At the r²SCAN level, AgAl<sub>2</sub>Co [P4/mmm] shows a D(E) averaged from about 0.2 eV below to about 0.2 eV above E<sub>F</sub> of 0.235 states/eV per atom, a Fermi-surface average of v<sub>F</sub> of 8.942 10⁵ m/s, a DOS spin polarization near E<sub>F</sub> of 25.23 % and a maximum local spin moment of 0.739 μ_B.
At the GGA-PBE level, Al<sub>2</sub>LaO<sub>6</sub>Y [I-42m] (-1.5% biaxial strain in the (001) plane) shows an out-of-plane strain ε<sub>⊥</sub> for the (001) orientation of 1.171 %.
At the GGA-PBE level, double perovskite La<sub>2</sub>LiO<sub>6</sub>Ru (-2.25% biaxial strain in the (010) plane) shows a longest center-to-vertex distance in the Ru coordination polyhedron of 1.983 Å and an out-of-plane strain ε<sub>⊥</sub> for the (010) orientation of 3.130 %.
According to GGA-PBE, GaSi [F-43m] has a computed energy band gap of 0.00 eV.
At the PET-OMAD-S (machine-learned potential) level, ordered W<sub>0.75</sub>Mo<sub>0.25</sub>Si<sub>2</sub> [P2/m] shows a heat of formation of -0.48 eV per atom.
According to MACE-MPA-0 (machine-learned potential), KBiHf2Se6 [P4/mmm] has a cell volume per atom of 28.1 Å3/atom.
At the GGA-PBE level, K6TaNbSe16 [C2] (+2% biaxial strain in the (001) plane) shows a cell volume per atom of 32.2 Å3/atom.
At the GGA-PBEsol level, GaO<sub>3</sub>Sc [P6<sub>3</sub>/mmc] (+1% biaxial strain in the (0001) plane) shows a cell volume per atom of 11.1 Å3/atom.
At the HSE level, O<sub>3</sub>PbTi [Pm-3m] (on the lattice of PbHfO3) shows a computed direct band gap of 2.844 eV.
According to rev-vdW-DF2, FeNbSe4 [P-6m2] (+2.4% biaxial strain in the (0001) plane) has a D(E) averaged from about 0.2 eV below to about 0.2 eV above E<sub>F</sub> of 0.759 states/eV per atom, a DOS spin polarization near E<sub>F</sub> of -19.93 %, a maximum local spin moment of 1.710 μ_B, a strain energy of 11.51 meV per atom and a direction-averaged in-plane stress σ<sub>ip</sub> (positive for tension) of 3.726 GPa.
In the lab, HgTe (F-43m) shows a band gap of 0.0 eV (300 K). According to r2SCAN+D3(BJ), NaCl-type HgTe has a computed energy band gap of 0.00 eV.
In experiments on unstrained AgCrSe2 (R3m), the volume is 20.66 Å³/atom (4 K, diffraction). At the PBE+U level, AgCrSe<sub>2</sub> [R3m] (-0.5% biaxial strain in the (0001) plane) shows a cell volume per atom of 21.9 Å3/atom.
At the r²SCAN level, HfRu<sub>3</sub> [Pm-3m] shows a cell volume per atom of 15.1 Å3/atom.
According to DFT-LDA, a free-standing 2D crystal of PbSSeSn (+0.75% biaxial strain in its plane) has a conduction-band effective mass of 0.17 m_0.
According to GGA-PBEsol, ordered Cd<sub>0.5</sub>Zn<sub>0.5</sub>S<sub>0.5</sub>Se<sub>0.5</sub> [R3m] (-1% biaxial strain in the (0001) plane) (remark: without LO-TO splitting) has a top zone-centre optical mode of 278 1/cm.
At the PET-MAD-S 1.6 (machine-learned potential) level, BiPb<sub>11</sub> [Pmm2] shows a heat of formation of 0.03 eV per atom.